* WC-type HfS (11-20) (#187), film 8.4 angstroms in thickness: r²SCAN surface formation energy 1.99 J/m2
* In3RuY3Ge2 (10-10) (#189), film 12.5 angstroms in thickness: r²SCAN electronic density of states near the Fermi level (within about 0.2 eV) 0.478 states/eV per atom
* ordered Al2Se0.5S2.5 (#8): rVV10 bulk elastic modulus 43 GPa
* Pt2TiHfSe8 (#10), neutral Se vacancy (V_Se) (site 2 of 4), calculated in a cell of 24 atoms: MS-B86bl electronic density of states near the Fermi level (within about 0.4 eV) 0.284 states/eV per atom
* Y3Sc7 (C2/m), (100) surface, 8.3 Å film: PBEsol computed E_g 0.00 eV
* MoWS2Te2 (#10), nanosheet, N = 2 layers: HSE06+D3 ionisation energy 6.21 eV
* Pt2HfS2Se4 (#12): r2SCAN+D3(BJ) heat of formation -0.86 eV atom⁻¹
* MoTiGe2Si2 (#22): r²SCAN electronic density of states near the Fermi level (within about 0.4 eV) 0.351 states/eV per atom, G_VRH 111.4 GPa, E_VRH 269.2 GPa, Poisson's ratio ν_H in the Hill approximation 0.208, polycrystalline longitudinal elastic wave velocity v_l 6.789 km/s, v_t (polycrystal) 4.121 km/s
* Ga2LaSr (#2), substitutional Ge impurity at the Ga site (Ge_Ga) (8-fold site), substituted fraction x = 1/16: AM05 electronic density of states near the Fermi level (within about 0.4 eV) 0.834 states/eV per atom
* RbO4I (#88): MACE-MPA-0 (machine-learned potential) atomic volume 21.1 Å³/atom; vs measured: volume = 19.04 Å³/atom (diffraction)
* AlCoRhRu (#156): LDA net magnetic moment μ 0.52 μ_B/atom
* ordered In0.25Al0.75Sb (#160), substitutional Si impurity at the Sb site (Si_Sb) (site 1 of 4), x_Si = 6.25%: LAK computed maximum gap around the Fermi energy 1.231 eV, computed HOMO-LUMO gap 0.000 eV
* AlGa4P4Sb (010) (#8), film 5.9 angstroms in thickness: PBEsol computed minimum vertical band gap 0.537 eV
* Bi4AuPd (010) (#14), film 10.2 angstroms in thickness: r²SCAN electronic density of states near the Fermi level (within about 0.2 eV) 0.390 states/eV per atom
* Zn3Cd2Mg3Se8 (#6), substitutional Ga impurity at the Zn site (Ga_Zn) (site 2 of 3), substituted fraction x = 1/6: N12 (remark: doubtful: it includes the strain energy of another functional's geometry) substitution energy E_sub 1.01 eV
* RhZrAs (010) (#62), film 5.9 angstroms in thickness: MS-B86bl electronic density of states near the Fermi level (within about 0.2 eV) 0.587 states/eV per atom
* In2Mg2Sr2Ba (11-20) (#166), film 5.2 angstroms in thickness: HSE06 (remark: doubtful: it includes the strain energy of another functional's geometry) surface formation energy 0.52 J/m2
* rhombohedral CuLaO3, substitutional Ta impurity at the Cu site (Ta_Cu), substituted fraction x = 1/8: optB88-vdW electronic density of states near the Fermi level (within about 0.4 eV) 0.254 states/eV per atom
* TaPdNiTe3, neutral Pd-on-Ni antisite in a sheet, 36-atom cell: HSE06 electron work function 4.81 eV
* ordered Cs0.5Rb0.5H (#123), substitutional K impurity at the Cs site (K_Cs), substituted fraction x = 1/8: r²SCAN substitution energy E_sub 0.13 eV
* SnTiHf (#194): PBEsol atomic volume 19.5 Å³/atom
* NbCrS5 (P21/m), sheet, 2 layers: HSE06 (remark: doubtful: the differences between the cells may be largely numerical noise or rounding) electron work function 5.39 eV
* Hg2AgI5 (#1): PBEsol a-axis lattice constant 7.109 Å, lattice parameter b 7.227 Å, c-axis length 7.807 Å
* ThCs2Cl6 (111) (#225), film 12.3 angstroms in thickness: HSE06 conduction band minimum below the vacuum level 1.36 eV
* ordered InP0.6As0.4 (#12): HSE06 electronic density of states near the Fermi level (within about 0.4 eV) 0.399 states/eV per atom
* AlGa6Sb7 (#8): PBEsol computed HOMO-LUMO gap 0.100 eV
* Ga2In2PAs3 (#42), neutral native In interstitial (In_i), calculated in a cell of 32 atoms: r²SCAN largest atomic shift in the host crystal 0.240 Å
* MgCoSn (P4/nmm): MACE-MPA-0 (machine-learned potential) atomic volume 18.3 Å³/atom
* RuIr3 (P4/mmm): r2SCAN+SOC atomic volume 14.0 Å³/atom
* Ba2LaO3 (Immm): HSE06 computed E_g 0.00 eV
* Al4V5 (110) (#139), film 12.2 angstroms in thickness: HSE06 electron work function 4.68 eV
* VTi5C3N3 (#6), neutral N vacancy (Vac_N) (next to 5 Ti and 1 V), pure-element reservoirs, 24-atom supercell: r²SCAN energy of formation 2.63 eV